Crystal & Symmetry & System & Functional & Average volume per atom [Å3/atom] & expt. \\
\hline
stannite Cu2ZnSiS4 & I-42m & - & r²SCAN & 17.9 & Cu2ZnSiS4 (Pmn21): volume 18.26 Å³/atom (296 K, diffraction) \\
PaTi2 & R-3m & - & optB86b-vdW & 19.9 & - \\
YCo4B4 & P42/nmc & no spin & r²SCAN & 9.5 & - \\
LiAg2TiCl6 & C2/m & - & r²SCAN+U+rVV10 & 22.0 & - \\
CsRbO & P21/m & - & r²SCAN+rVV10 & 27.7 & - \\
Ti2WAl & I4/mmm & - & r²SCAN & 15.9 & - \\
Cs3AsCl6 & Fm-3m & - & r²SCAN+rVV10 & 36.1 & - \\
Co2ZnGe & Fm-3m & - & PBE & 11.9 & - \\
RaPdI4 & P21/c & - & r²SCAN+rVV10 & 38.4 & - \\
FeO2 & I-42d & - & HSE06 & 15.3 & FeO2 (P1): volume 14.21 Å³/atom (diffraction) \\
GdSeCl & Pmmn & - & r²SCAN+rVV10 & 29.2 & - \\
CsAs3O4Cl2 & P1 & - & r²SCANh & 25.1 & - \\
RbTiI3 & P63/mmc & - & r²SCAN+rVV10 & 37.7 & RbTiI3 (P63cm): volume 38.58 Å³/atom (diffraction) \\
WIrBeB3 & Pmn21 & spin polarization neglected & r²SCAN & 9.6 & - \\
Ba2NiReO6 & Fm-3m & - & r²SCAN & 13.0 & - \\
Cs2ScInSe4 & Fddd & - & PBE & 40.0 & - \\
IrCu3Al4 & Im-3m & - & r²SCAN & 13.1 & - \\
Ba2YGaTe5 & P-1 & - & r²SCAN & 36.3 & Ba2YGaTe5 (Cmc21): volume 34.73 Å³/atom (153 K, diffraction) \\
ordered KNa0.5Li0.5BeF4 & P-3m1 & - & r²SCAN & 12.3 & - \\
CsCuH4 & P4/mmm & - & r²SCAN & 18.9 & - \\
C2/c FeSiO3 clinopyroxene & - & - & r²SCAN+U & 10.8 & FeSiO3 (Pbca): volume 10.94 Å³/atom (diffraction) \\
Cu2ZnTiS4 & Pma2 & - & r²SCAN & 20.7 & - \\
Mg2MnF6 & P42/mnm & - & r²SCAN & 11.6 & - \\
Cs2PdPb4 & I4/mcm & - & r²SCAN+rVV10 & 42.1 & - \\